Computed values

- tetragonal WO<sub>3</sub> (tungsten trioxide) (P-42<sub>1</sub>m), -2.4% uniaxial strain along [001], other dimensions held: SOGGA11 (remark: doubtful) electron effective mass 0.30 electron masses; vs experimental value: unstrained WO3 (P21/c): electron mass 0.9 m_e (298 K, approximate value)
- trigonal AlAsSiS (P3m1): rMGGAC electron effective mass 0.60 electron masses
- tetragonal C<sub>2</sub>ZnN<sub>2</sub> (I-42d): r2SCAN+D3(BJ) electron effective mass 3.45 electron masses
- Na9NTe3 (Pm-3m): DFT-PBEsol electron effective mass 0.15 electron masses
- tetragonal rubidium magnesium antimonide (RbMg<sub>4</sub>Sb<sub>3</sub>) (P4/mmm), +1% uniaxial strain along [001], other dimensions held: DFT-r2SCAN electron effective mass 0.38 electron masses
- tetragonal magnesium scandium aluminum telluride (MgScAlTe<sub>4</sub>) (I-4), +1% uniaxial strain along [110], other dimensions held: DFT-r2SCAN electron effective mass 0.58 electron masses
- triclinic C<sub>14</sub>H<sub>6</sub>Mn<sub>2</sub>O<sub>6</sub> (P-1), at 3 GPa: rVV10 (remark: doubtful) electron effective mass 5.58 electron masses
- Ca2HfS4 (Pbam), on the lattice of Sr2HfS4: DFT-r2SCAN electron effective mass 0.61 electron masses
- C14H14N4O6 (P-1), +2.4% uniaxial strain along [010], other dimensions held: rVV10 electron effective mass 4.78 electron masses
- CsBe4As3 (P4/mmm), -3% uniaxial strain along [001]: mBEEF electron effective mass 0.25 electron masses
- ZrS2 (P63mc): rev-vdW-DF2 electron effective mass 0.66 electron masses
- gamma-tellurium dioxide, -2% uniaxial strain along [001]: rVV10 (remark: doubtful: it relaxed to a cell whose proportions differ from the given one's by over 8%) electron effective mass 0.66 electron masses
- orthorhombic B<sub>8</sub>P<sub>6</sub>SbAs (Amm2), -1.2% uniaxial strain along [001]: TM electron effective mass 0.30 electron masses
- orthorhombic HfO<sub>2</sub> (hafnium oxide) (Pmn2<sub>1</sub>): DFT (LDA) electron effective mass 1.12 electron masses
- cubic Li<sub>2</sub>Se (lithium selenide) (Pn-3m): DFT-HSE06 electron effective mass 0.36 electron masses
- triclinic C<sub>4</sub>H<sub>5</sub>N<sub>3</sub>O<sub>2</sub> (P1): rVV10 (remark: doubtful) electron effective mass 2.54 electron masses
- triclinic C<sub>18</sub>H<sub>18</sub>Cl<sub>2</sub>N<sub>2</sub>O<sub>2</sub> (P-1): r2SCAN+rVV10 (remark: doubtful) electron effective mass 3.38 electron masses
- monoclinic C<sub>4</sub>S<sub>6</sub> (P2<sub>1</sub>/c), at 1.5 GPa: DFT (LDA) electron effective mass 0.99 electron masses
- BeHgSnSe4 (I-4): MN15-L electron effective mass 0.16 electron masses
- cubic Xe (xenon) (Fm-3m), at 4.5 GPa: rVV10 electron effective mass 0.43 electron masses
- tetragonal Rb<sub>2</sub>CaMgBi<sub>2</sub> intermetallic (P-4m2): optB88-vdW electron effective mass 0.09 electron masses
- tetragonal Ga<sub>2</sub>Al<sub>4</sub>P<sub>3</sub>Sb<sub>3</sub> (P-4m2), -3.6% biaxial strain in the (001) plane, other dimensions held: DFT-r2SCAN electron effective mass 0.27 electron masses
- bismuthinite (Bi2S3) (Pnma), +3% biaxial strain in the (100) plane, other dimensions held: DFT (LDA) electron effective mass 0.41 electron masses; vs experimental value: Bi2S3 (Pnma): electron mass 0.76 m_e (polycrystal, 3.4e+19 carriers per cm³, 295 K)
- C8H7ClO2Ru (P-1), +1% biaxial strain in the (001) plane: r2SCAN+D3(BJ) (remark: doubtful) electron effective mass 3.27 electron masses